Compound & Symmetry & System & Method & Result & measured \\
\hline
Cd1 Cu4 S4 Se1 & R3m & - & r²SCAN+rVV10 & electronic density of states near the Fermi level (within about 0.2 eV) 0.781 states/eV per atom & - \\
Na1 Rb1 S1 & P4/nmm & under uniaxial strain of -0.5% in the [001] direction & PBEsol+D3(BJ) & mean atomic volume 25.5 A^3/atom & unstrained Na1 Rb1 S1 (P4/nmm): volume = 27.78 Å³/atom (diffraction) \\
MgRh5 & P-62m & - & PET-OMat-S (machine-learned potential) & formation energy per atom -0.11 eV per atom & - \\
Cu1 Nb1 Rh1 & I4mm & - & r²SCAN & electronic density of states near the Fermi level (within about 0.2 eV) 0.820 states/eV per atom; mean Fermi velocity ⟨vF⟩ 2.483 10⁵ m/s; Drude plasma energy ħω_p averaged over directions 3.621 eV; in-plane Drude plasma frequency 3.770 eV; c-axis Drude plasma frequency 3.303 eV; mean ρ0 × λ over crystal directions 12.79 10⁻¹⁶ Ω m² & - \\